Simulation summary

## w-AlN, +0.5% biaxial strain in the (0001) plane
PET-MAD-S 1.6 (machine-learned potential) results
volume: 10 Å³ per atom
lab value: unstrained AlN (P63mc): volume = 10.43 Å³/atom (diffraction)

## 3R-InSe
PBE+D3(BJ) results
lattice constant a: 4.038 Å
lattice constant c: 24.92 Å
density: 5.488 g/cm³
mean distance to the nearest neighbour: 2.662 Å
shortest distance from In to another atom: 2.662 Å
lab value: a = 4 Å (rhombohedral, X-ray diffraction), density = 5.53 g/cm³ (rhombohedral)

## tetragonal Zn2CoMo (space group P4/mmm), +2.25% shear strain between [001] and [110]
RPBE results
net moment: 0.4 μB per atom

## Y3GaAs4 (space group P3m1), at 8 GPa
DFT-PBE results
volume: 26 Å³ per atom

## rhombohedral ordered Hg0.5Mg0.5Se0.5Te0.5 (space group R3m)
DFT-PBEsol results
remark: without LO-TO splitting
top optical phonon: 248 cm⁻¹

## trigonal MnCrTe2 (space group P-3m1)
DFT-PBE results
volume: 23 Å³ per atom

## Mg3CdZn4O8 (space group Pm)
HSE06@PBE results
theoretical band gap: 2.8 eV

## cubic Ni2Ta3Si (space group Fd-3m), at 10 GPa
DFT-PBEsol results
remark: doubtful: the average over energy may be far from the value at the Fermi level itself, and can even change the other way
density of states within about 0.4 eV of the Fermi level: 0.825 states/eV per atom

## tetragonal Pt3Co3Fe2 (space group P-4m2), +1.6% biaxial strain in the (001) plane
CHGNet 0.3.0 (machine-learned potential) results
energy relative to the unstrained cell: 1.316 meV/atom
mean in-plane stress, positive in tension: 1.130 GPa

## Ni2GeSi (space group Pmc21)
DFT-PBE results
longest distance from Si to its first shell of neighbours: 2.787 Å

## tetragonal BeLiP (space group P4/nmm), +1.5% biaxial strain in the (001) plane, other dimensions held
DFT-PBE results
lowest optical phonon at the zone centre (negative if imaginary): 187.1 cm⁻¹
mean electronic relative permittivity: 8.252
long-wavelength refractive index (mean over directions): 2.873

## ordered Hf0.5Ti0.5S3, 2D sheet, +1% biaxial strain in its plane
DFT-PBEsol results
hole mass (harmonic mean over directions): 0.496 m_e
energy relative to the unstrained cell: 1.415 meV/atom
mean in-plane stress, positive in tension: 1.301 N/m